At the PBEsol level, VHg (P21/m) shows a cell parameter a of 2.889 angstrom, a b-axis lattice constant of 2.854 angstrom, a unit cell dimension c of 8.352 angstrom, a ρ of 12.13 g/cm³, a mean nearest-neighbour (NN) spacing of 2.612 angstrom and a lattice parameter β (conventional cell) of 91.34 degrees.

At the r2SCAN level, Hf3Ge2 (P4/mbm) (at 2.5 GPa) shows a cell parameter a of 7.082 angstrom, a unit cell dimension c of 3.674 angstrom, a ρ of 12.27 g/cm³, a mean nearest-neighbour (NN) spacing of 2.685 angstrom, a shortest Ge nearest-neighbour distance of 2.612 angstrom and a maximum first-shell bond length around germanium of 2.826 angstrom. Experimentally, Hf3Ge2 (U3Si2 type, P4/mbm) at ambient pressure has a = 7.06, c = 3.72 Å.

At the r2SCAN level, CsKPb2As2 (No. 156) shows a cell parameter a of 4.355 angstrom, a unit cell dimension c of 13.08 angstrom, a ρ of 5.693 g/cm³ and a mean nearest-neighbour (NN) spacing of 3.025 angstrom.

According to HSE06, wurtzite-stannite Cu2ZnGeS4 (Pmn21) has a cell parameter a of 7.447 angstrom, a b-axis lattice constant of 6.536 angstrom, a unit cell dimension c of 6.199 angstrom, a ρ of 4.330 g/cm³ and a mean nearest-neighbour (NN) spacing of 2.262 angstrom. Experimentally, it has a = 7.509, b = 6.479, c = 6.192 Å (powder, on the paper's own axes) and a density of 4.37 g/cm³ (orthorhombic).

According to r2SCAN, SrSnV2O8 (No. 164) (remark: doubtful: the cell's symmetry or starting geometry may have kept it from a lower structure) has a cell parameter a of 5.570 angstrom.

At the r2SCAN level, SrCa3Ru2Ga2 (No. 8) shows a cell parameter a of 14.65 angstrom, a b-axis lattice constant of 8.468 angstrom, a unit cell dimension c of 9.055 angstrom, a ρ of 3.833 g/cm³, a mean nearest-neighbour (NN) spacing of 2.780 angstrom and a lattice parameter β (conventional cell) of 122.1 degrees.

At the HSE06 level, NaLiV2Se3S (No. 12) (biaxially strained by -1.5% in the (001) plane) shows a cell parameter a of 27.88 angstrom, a b-axis lattice constant of 3.311 angstrom, a unit cell dimension c of 5.862 angstrom, a ρ of 5.024 g/cm³, a mean nearest-neighbour (NN) spacing of 2.490 angstrom and a shortest V nearest-neighbour distance of 2.372 angstrom.

According to r2SCAN, cobalt digermanide (No. 64) has a cell parameter a of 10.79 angstrom, a b-axis lattice constant of 5.600 angstrom, a unit cell dimension c of 5.602 angstrom, a ρ of 8.015 g/cm³, a mean nearest-neighbour (NN) spacing of 2.446 angstrom and a shortest Co nearest-neighbour distance of 2.440 angstrom. In the lab, CoGe2 (face-centered orthorhombic) shows a density of 7.5 g/cm³.

According to PBEsol, Ga3In3P2Sb4 (No. 8) (biaxially strained by +1.5% in the (001) plane) has a cell parameter a of 7.528 angstrom, a b-axis lattice constant of 13.14 angstrom, a unit cell dimension c of 7.445 angstrom, a ρ of 5.270 g/cm³, a mean nearest-neighbour (NN) spacing of 2.554 angstrom and a shortest P nearest-neighbour distance of 2.466 angstrom.

At the r2SCAN level, Ag2CeN2 (P-3m1) (-1.2% biaxial strain in the (0001) plane) shows a cell parameter a of 3.587 angstrom, a unit cell dimension c of 6.743 angstrom, a ρ of 8.485 g/cm³, a mean nearest-neighbour (NN) spacing of 2.399 angstrom, a shortest N nearest-neighbour distance of 2.383 angstrom and a maximum first-shell bond length around nitrogen of 2.423 angstrom.

At the r2SCAN level, m-Nb12O29 (biaxially strained by -1.6% in the (100) plane) shows a cell parameter a of 20.95 angstrom, a b-axis lattice constant of 3.755 angstrom, a unit cell dimension c of 15.51 angstrom, a ρ of 4.628 g/cm³, a mean nearest-neighbour (NN) spacing of 1.858 angstrom and a shortest O nearest-neighbour distance of 1.748 angstrom. Measurements on Nb12O29 (C2/m) find a = 20.717 Å (diffraction, on the paper's own axes).

At the r2SCAN level, InCrFBrCl (No. 25) (in the ferromagnetic phase) shows a cell parameter a of 3.959 angstrom, a b-axis lattice constant of 5.332 angstrom, a unit cell dimension c of 10.57 angstrom, a ρ of 4.485 g/cm³ and a mean nearest-neighbour (NN) spacing of 2.488 angstrom.